Simulation summary

crystal; symmetry; case; measured; method; computed direct gap Eg,dir [eV]
AlInN₂; P4/mmm; at 3 GPa; Al0.5In0.5N (alloy, wurtzite, P63mc): optical gap = 2.56 eV (film, sputtered on sapphire, degenerate n-type 10^20-10^21 cm-3, Burstein-Moss shifted); GW (G0W0 from PBEsol); 3.280
In₄AlAs₅; R3m; lattice fixed to that of In₄AlP₅; -; r2SCAN+D3(BJ); 1.059
Cd2HgZnS4; P3m1; -1.6% biaxial strain in the (0001) plane; -; GGA-PBE; 0.631
monoclinic AgSbS₂; C2/c; -; band gap = 1.7 eV (miargyrite); HSE; 2.267
ScInGa₂O₆; R3; -; -; PBEsol0; 5.332
Sr₂ZrTiO₆; P4/mmm; -; -; PBE0; 4.787
ZrHf2SSe5; P3m1; -0.5% uniaxial strain along [0001]; -; LDA; 1.079
Tl2FBr; P4/mmm; -; -; GGA-PBE; 1.328
SrAl₂HfO₆; I4̄2m; -; -; GGA-PBEsol; 3.213
TlCaBr₃; Pm3̄m; lattice fixed to that of CsCaBr₃; -; GW (G0W0 from LDA); 5.537
GeSiO₄; C2; at 3 GPa; -; GGA-PBE; 4.287
rhombohedral Ba₂BiTaO₆; -; -; Ba2BiTaO6 (R-3): band gap = 3.2 eV (film, 40 nm, optical absorption); HSE; 3.688
ZnSiO₃; Ibam; initial space group C2/c; -; HSE06@PBE; 5.593
ScPbPBr₂; P6̄m2; lattice fixed to that of ScPbPI₂; -; HSEsol; 1.719
HfSi5N8; Pm; -; -; GFN1-xTB (tight binding); 1.830
HfZrSe₄; I4̄m2; -3% uniaxial deformation along [001]; -; HSEsol; 0.351